1. orthorhombic Al₂Bi₃In₂P (#25): PET-MAD-S 1.6 (machine-learned potential) Voigt–Reuss–Hill shear modulus 23.02 GPa, E_VRH 59.10 GPa
2. CsCl-type nickel monoaluminide: SevenNet-l3i5 (machine-learned potential) Voigt–Reuss–Hill shear modulus 45.23 GPa, E_VRH 124.2 GPa, elastic constant C11 190.8 GPa, elastic constant C12 148.7 GPa, elastic constant C44 75.07 GPa, Voigt-Reuss-Hill Poisson ratio ν_VRH 0.373 [measured: shear modulus 70 GPa (single crystal, aggregate average of measured single-crystal constants), Young's modulus 206 GPa (B2), C11 204.6 GPa (single crystal), C12 137 GPa, C44 112 GPa (B2, single crystal, 298 K), Poisson's ratio 0.31 (single crystal, aggregate average of measured single-crystal constants)]
3. Hg2ZnTe3 (P3m1): MACE-MPA-0 (machine-learned potential) Voigt–Reuss–Hill shear modulus 15.48 GPa, E_VRH 40.80 GPa, elastic constant C11 61.07 GPa, elastic constant C12 26.79 GPa, elastic constant C13 22.17 GPa, elastic constant C33 72.21 GPa
4. Sr2CaO3 (P-3m1): rigid-ion Morse (force field) Voigt–Reuss–Hill shear modulus 48.00 GPa, E_VRH 121.9 GPa, elastic constant C11 147.0 GPa, elastic constant C12 50.34 GPa, elastic constant C13 66.02 GPa, elastic constant C33 135.4 GPa
5. orthorhombic Bi₂NbTa (#44): r²SCAN Voigt–Reuss–Hill shear modulus 42.94 GPa, E_VRH 115.2 GPa, Voigt-Reuss-Hill Poisson ratio ν_VRH 0.341, polycrystalline longitudinal elastic wave velocity vl 3.769 km/s, transverse elastic wave velocity in the polycrystal 1.851 km/s, Debye temperature from elastic wave velocities 217.9 K
6. orthorhombic CoFe₃Ni₈ (#47): EAM (force field) Voigt–Reuss–Hill shear modulus 67.82 GPa, E_VRH 178.2 GPa, Voigt-Reuss-Hill Poisson ratio ν_VRH 0.314, polycrystalline longitudinal elastic wave velocity vl 5.371 km/s, transverse elastic wave velocity in the polycrystal 2.798 km/s, Debye temperature from elastic wave velocities 417.6 K
7. SnGe5N8 (R-3m): PET-OMat-S (machine-learned potential) Voigt–Reuss–Hill shear modulus 144.0 GPa, E_VRH 344.6 GPa, elastic constant C11 411.1 GPa, elastic constant C12 100.8 GPa, elastic constant C13 64.63 GPa, elastic constant C33 420.3 GPa
8. cubic BaBiNaO₆Ti (#216): MACE-MPA-0 (machine-learned potential) Voigt–Reuss–Hill shear modulus 74.20 GPa, E_VRH 186.2 GPa, elastic constant C11 247.8 GPa, elastic constant C12 66.15 GPa, elastic constant C44 64.81 GPa, Voigt-Reuss-Hill Poisson ratio ν_VRH 0.255